Calculations on neodymium chromium cobalt carbide (NdCrCo$_{3}$C) (space group No. 191) with PBE yield a volume of 12.8 Å³/atom. Calculations on Ti2NbVSi8 (space group Pmm2) with PET-OMat-S (machine-learned potential) yield a volume of 14.2 Å³/atom. With LAK, we obtain for TiSiC$_{2}$ (space group No. 156) a volume of 11.9 Å³/atom. Calculations on RbKCl2 (space group P4/mmm) (+1% uniaxial strain along [100]) with MACE-MPA-0 (machine-learned potential) yield a volume of 35.2 Å³/atom. Calculations on CuPdNiIn intermetallic (space group No. 216) with PET-OMat-S (machine-learned potential) yield a volume of 14.6 Å³/atom. Calculations on pilsenite (Bi4Te3) (space group R-3m) (+3% biaxial strain in the (0001) plane) with GFN1-xTB (tight binding) yield a volume of 31.9 Å³/atom. In the lab, unstrained Bi4Te3 (R-3m) shows a volume of 34.22 Å³/atom (diffraction). Calculations on B2 ZnAg with r²SCAN yield a volume of 15.5 Å³/atom. In the lab, it shows a volume of 15.72 Å³/atom (diffraction). With PBEsol, we obtain for barium calcium titanium oxide (BaCaTi$_{2}$O$_{6}$) (space group No. 225) a volume of 12.0 Å³/atom. Calculations on palladium lead selenide (Pd$_{3}$Pb$_{2}$Se$_{2}$) (space group No. 166) with AM05 yield a volume of 20.9 Å³/atom. With TPSS, we obtain for In$_{2}$NAs (space group No. 115) (P = 4 GPa) a volume of 20.8 Å³/atom. With rev-vdW-DF2, we obtain for Sn4WS2Se8 (space group P3m1) a volume of 24.5 Å³/atom. With PBE, we obtain for PbCl$_{2}$ (lead chloride) (space group No. 225) a volume of 29.3 Å³/atom. Experimentally, PbCl2 (Pnma) has a volume of 25.91 Å³/atom (diffraction). With PET-OMAD-S+D3(BJ) (machine-learned potential), we obtain for SrHF (space group F-43m) a volume of 15.5 Å³/atom. With PET-OMAD-S+D3(BJ) (machine-learned potential), we obtain for hafnium tin oxide (HfSn$_{3}$O$_{8}$) (space group No. 47) (P = 6 GPa) a volume of 10.5 Å³/atom. Calculations on strontium titanium iron oxide (Sr$_{2}$TiFeO$_{6}$) (space group No. 225) ([110] axis strained uniaxially by +1.5%) with PBEsol (remark: doubtful) yield a volume of 11.1 Å³/atom. Calculations on c-boron phosphide ([111] axis strained uniaxially by -1.5%) with GFN1-xTB (tight binding) yield a volume of 11.8 Å³/atom. Experiment gives unstrained BP (F-43m) a volume of 11.77 Å³/atom (diffraction).